First-principles data

Calculations on CIN in R3m with PET-MAD-S 1.6+D3(BJ) (machine-learned potential) (remark: without LO-TO splitting) yield a top optical phonon of 2141 cm-1. In the lab, it shows a highest zone-centre phonon of 2172 cm⁻¹ (78 K, Raman). With PBEsol, we obtain for orthorhombic Ga2BiPO8 in Cmmm (remark: doubtful: differences from other cells or methods may come from unequal k-meshes, smearings or other settings; without LO-TO splitting) a top optical phonon of 783 cm-1. Calculations on orthorhombic La2CdSi2 in Immm with HSE06 yield a calculated band gap of 0.00 eV. With LDA, we obtain for monoclinic In4TeSe2S in Pm a volume of 29.0 Å³/atom.